Simulation summary

When InGa2Al3Sb6 (P3m1) (-2% equibiaxial strain in (11-20)) is calculated with PET-MAD-S 1.6+D3(BJ) (machine-learned potential), the mean atomic volume is 28.9 Å^3/atom.
When AgAt (F-43m) is calculated with PET-MAD-S 1.6 (machine-learned potential), the mean atomic volume is 38.1 Å^3/atom.
When HfZr3V4Ge4 (I4mm) is calculated with DFT (PBEsol), the mean atomic volume is 16.3 Å^3/atom.
We ran DFT (PBEsol) on BaTl2 (Imma) and found that its mean atomic volume is 32.9 Å^3/atom.
We ran hybrid DFT (HSE06) on RuGe2Al6 (P-62m) and found that its mean atomic volume is 16.4 Å^3/atom.
We ran DFT (PBEsol) on TaNbGeSi3 (P4mm) and found that its mean atomic volume is 14.8 Å^3/atom.
We ran MACE-MPA-0 (machine-learned potential) on NiSi2 (Fm-3m) (+2% biaxial strain in the (001) plane) and found that its mean atomic volume is 13.7 Å^3/atom. When unstrained NiSi2 (Fm-3m) is measured, the volume is 13.17 Å³/atom (diffraction).
When CdZnAl4O8 (R3m) is calculated with DFT-LDA, the mean atomic volume is 9.9 Å^3/atom.
We ran r²SCAN+SOC on Y3PdZn2 (P-3m1) and found that its mean atomic volume is 22.1 Å^3/atom.
We ran DFT (r2SCAN) on HfIrCuSn (I-4m2) and found that its mean atomic volume is 16.7 Å^3/atom.
When In3GaAlP5 (R3m) is calculated with vdW-DF3-opt2, the mean atomic volume is 23.7 Å^3/atom.
When LaZnGe (P-6m2) is calculated with DFT (PBEsol), the mean atomic volume is 22.4 Å^3/atom.
We ran PET-OMat-S (machine-learned potential) on La4Cu3Zn (P4/mmm) (under an applied pressure of 8 GPa) and found that its mean atomic volume is 22.0 Å^3/atom.
We ran DFT (PBEsol) on Ba2ZrFeO6 (Fm-3m) (remark: doubtful) and found that its mean atomic volume is 12.7 Å^3/atom.
We ran hybrid DFT (HSE06) on YRuAl2 (Cmcm) and found that its mean atomic volume is 18.8 Å^3/atom.
When α-tin (+2% equibiaxial strain in (111)) is calculated with PET-MAD-S 1.6 (machine-learned potential), the mean atomic volume is 36.7 Å^3/atom. Experiment gives unstrained Sn (Fd-3m) a volume of 34.19 Å³/atom (diffraction).